## monoclinic Na2Co2TeO6
MACE-MPA-0 (machine-learned potential) results
remark: doubtful: the cells may differ in a second way, such as a distortion that only some of them made, so their differences needn't come from the stated change
V/N: 12.7 Å3/atom

## monoclinic MgV5O12 (C2), +1% uniaxial strain parallel to [100]
HSE12s results
V/N: 13.5 Å3/atom

## tetragonal Li2RaTiSe4 (I-42m)
MS0 results
V/N: 27.2 Å3/atom

## tetragonal Ta5Au3 (P4/mmm)
HSE06 results
V/N: 17.5 Å3/atom

## Ta2MoO6 (P-31m)
HSE06 results
V/N: 11.8 Å3/atom

## tetragonal SrF2 (strontium fluoride) (P4/nmm)
HISS results
V/N: 15.1 Å3/atom
measured: SrF2 (Fm-3m): volume 15.54 Å³/atom (diffraction)

## orthorhombic CaZnTi4O8 (Amm2)
PBEsol results
V/N: 10.1 Å3/atom

## orthorhombic K2PdH3Cl (Amm2)
PET-MAD-S 1.6 (machine-learned potential) results
V/N: 19.2 Å3/atom

## orthorhombic TiCoRhSi (Cmmm), pressure: 10 GPa
r2SCAN results
V/N: 12.1 Å3/atom

## orthorhombic mercury(II) oxide
r²SCAN+rVV10 results
V/N: 16.1 Å3/atom
measured: volume 16.07 Å³/atom (diffraction)

## orthorhombic LuPdAl (Pnma)
HSE06 results
V/N: 19.1 Å3/atom

## rhombohedral Ta2Al3Ti2 (R-3m)
PET-OMat-S (machine-learned potential) results
V/N: 16.7 Å3/atom

## monoclinic HgInAs (C2/m), +1.2% uniaxial strain parallel to [001]
PBEsol results
V/N: 23.5 Å3/atom

## rhombohedral Ir3Te2 (R32)
PBEsol results
V/N: 19.7 Å3/atom

## tetragonal Sr2TaO4 (I4/mmm), +3% uniaxial strain parallel to [100]
PET-MAD-S 1.6 (machine-learned potential) results
V/N: 14.8 Å3/atom

## HfRuGe (Pnma), +1% biaxial strain in the (100) plane
SevenNet-l3i5 (machine-learned potential) results
V/N: 16.8 Å3/atom